DFT results

| compound | symmetry | system | theory | result | measured |
|---|---|---|---|---|---|
| Si6CGe5 | P3m1, trigonal | vanadium-for-Si substitution (site 6 of 6), 1 in 18 | DFT (PBEsol) | lattice parameter a 3.778 angstrom; length of lattice vector c 18.85 angstrom; average nearest-neighbor distance at the 4-coordinate dopant site 2.400 angstrom; volumetric strain based on volume per atom 0.293 % | - |
| LaMn2Ge2 (lanthanum manganese germanide) | I4/mmm, tetragonal | (101) surface, 11.3 Å film | DFT (PBE) | work function Φ 4.3 eV | - |
| AlIn3As4 (aluminum indium arsenide) | P-43m, cubic | - | DFT (PBE) | ρ 4.985 g/cc; average nearest-neighbor distance 2.571 angstrom; lattice parameter a 6.069 angstrom; In–neighbour distance averaged over the 4 closest atoms 2.669 angstrom; Al–neighbour distance averaged over the 4 closest atoms 2.512 angstrom | - |
| MoP (molybdenum phosphide) | P-6m2, hexagonal | - | r2SCAN meta-GGA | lattice parameter a 3.236 angstrom; length of lattice vector c 3.182 angstrom; ρ 7.305 g/cc; average nearest-neighbor distance 2.454 angstrom; shortest interatomic distance 2.454 angstrom | a = 3.23, c = 3.207 Å (WC type, hexagonal), density = 7.34 g/cm³ |
| Pb2ClI3 | P3m1, trigonal | - | PBE+D3(BJ) | calculated largest Eg near the Fermi energy 2.141 eV; calculated gap between the highest occupied and lowest unoccupied levels 2.141 eV | - |
| CuAu7 | Fm-3m | Ni substituting for Au (next to 12 Au), 14.3% Ni | r2SCAN meta-GGA | electronic density of states near the Fermi level (within about 0.4 eV) 0.441 states/eV per atom | - |
| body-centered cubic K | - | - | PET-MAD-S 1.6 (machine-learned potential) | V/N 75 Å^3/atom | volume = 72.23 Å³/atom (78 K, diffraction) |
| Ag3Pb3AuSb | Pmm2 | - | DFT (PBEsol) | electronic density of states near the Fermi level (within about 0.4 eV) 0.396 states/eV per atom | - |